Computed values

calcium phosphide (Ca3P2) [P-3m1, #164]; PET-MAD-S 1.6 (machine-learned potential); ΔEf: -1.3 eV/atom; vs experimental value: Ca3P2 (phase not stated): formation enthalpy = -506.3 kJ/mol (298 K)
4H-SiC [P6_3mc, #186], under biaxial strain of +2.4% in the (0001) plane, other dimensions fixed; GFN1-xTB (tight binding); strain energy Es: 20.07 meV per atom; average in-plane normal stress (+ tensile, − compressive): 11.28 GPa
chromium phosphide (CrP) [P6_3/mmc, #194], wurtzite starting geometry; DFT-PBE; electronic DOS in a window of about ±0.2 eV centered on the Fermi energy: 0.991 states/eV per atom; spin polarization ratio near the Fermi energy: 30.63 %; maximum local spin moment: 1.436 μ_B
lanthanum yttrium gallium oxide (LaYGa2O6) [I-42m, #121]; DFT-PBEsol; directional harmonic mean hole mass ⟨1/mh*⟩⁻¹: 0.862 m_0
bismuth indium telluride (Bi3InTe6), two-dimensional crystal; DFT-PBEsol; calculated min. direct gap: 1.032 eV
Cd6Se5Te [Cm, #8], (010)-plane biaxial strain: +2.25%; Stillinger-Weber (force field); mean atomic volume: 29 Å3/atom
InSc3O6 [Cm]; DFT-PBEsol; conduction-band effective mass: 0.57 m_0
double perovskite Cs2CuBiCl6, under 4 GPa pressure; SevenNet-l3i5 (machine-learned potential) (remark: without LO-TO splitting); highest optical phonon frequency at Γ: 300 cm⁻¹
lead iron oxide (PbFeO2) [P4/mmm, #123]; MACE-MPA-0 (machine-learned potential) (remark: doubtful: it relaxed to a cell whose proportions differ from the given one's by over 8%); C44: 41.51 GPa; polycrystalline Poisson's ratio ν (Hill average): 0.304; polycrystalline longitudinal elastic wave velocity vl: 4.861 km/s; polycrystalline transverse sound velocity: 2.577 km/s; Debye temperature from elastic wave velocities: 346.6 K
indium telluride (InTe) [Pnnm, #58]; WC (remark: doubtful: it includes the strain energy of another functional's geometry); ΔEf: -0.2 eV/atom; vs experimental value: InTe (I4/mcm): formation enthalpy = -71.2 kJ/mol (298.15 K, direct synthesis in a calorimetric bomb)
ordered Mg0.5Zn0.5O [Cm, #8], +2.4% uniaxial strain parallel to [010]; DFT-r2SCAN; first-shell Zn bond distance (max.): 1.995 Å; mean ε_trans: -0.889 %
ordered Zr0.25Hf0.75O2 [Pmmm, #47]; DFT-PBEsol; mean atomic volume: 12 Å3/atom
Ba2SrCaTi4O12 [I4/mmm], -2% biaxial strain in the (110) plane; DFT (LDA); out-of-plane strain ε⊥ for the (110) orientation: 1.446 %
2H-CuAlO2, under 10 GPa pressure; DFT-PBEsol; static relative permittivity: 10; vs experimental value: CuAlO2 (R-3m) at ambient pressure: static permittivity = 9.3 (single crystal, in the basal plane, infrared reflectance and fringe fit)
ordered VGe0.25Sn0.75 [P2/m, #10]; PET-OMat-S (machine-learned potential); ΔEf: 0.3 eV/atom
BaCo2Si2O8 [P1, #1]; DFT-r2SCAN; total magnetic moment per atom: 0.6 Bohr magnetons per atom
Ga2BiSb3Te9, two-dimensional crystal; DFT-PBEsol (remark: doubtful); ionisation energy: 5.0 eV
yttrium nickel silicide (YNi2Si2) [I4/mmm, #139], +1% uniaxial strain parallel to [001]; DFT-PBEsol; mean ε_trans: -0.347 %
tantalum tungsten molybdenum sulfide (TaW2MoS8) [Pmm2, #25]; LAK; calculated energy band gap: 0.0 eV
Co-Au-Sn compound Co3Au3Sn2 [R3m, #160], under 2 GPa pressure; PET-OMat-S (machine-learned potential); mean atomic volume: 17 Å3/atom
In2SeS [P-3m1], -1.5% biaxial strain in the (0001) plane; PBE+D3(BJ); lowest optical-branch frequency at the BZ center (negative for an imaginary mode): 21.94 cm⁻¹
barium strontium titanium oxide (Ba2SrTi3O9) [Pmm2, #25], uniaxial strain ∥ [010]: +2%, transverse dimensions constant; PBE0; calculated energy band gap: 4.0 eV
TiNbCN [P4/mmm, #123]; DFT-r2SCAN; ΔEf: -1.3 eV/atom
Ag-Ni-Sn compound Ag2NiSn [Fm-3m, #225], under 12 GPa pressure; r²SCAN+rVV10; mean atomic volume: 15 Å3/atom